Computed values

At the r2SCAN meta-GGA level, ordered Ga$_{0.8}$Al$_{0.2}$As (Imm2, #44) shows an energy of formation of -0.49 eV per atom.
In experiments on ScNbO4 (P2/c), the band gap is 4.8 eV (monoclinic wolframite-type, powder, UV-vis diffuse reflectance). At the RS-DDH level, wolframite-type ScNbO$_{4}$ shows a calculated widest gap near the Fermi level of 5.489 eV and a calculated gap between filled and empty levels of 5.489 eV.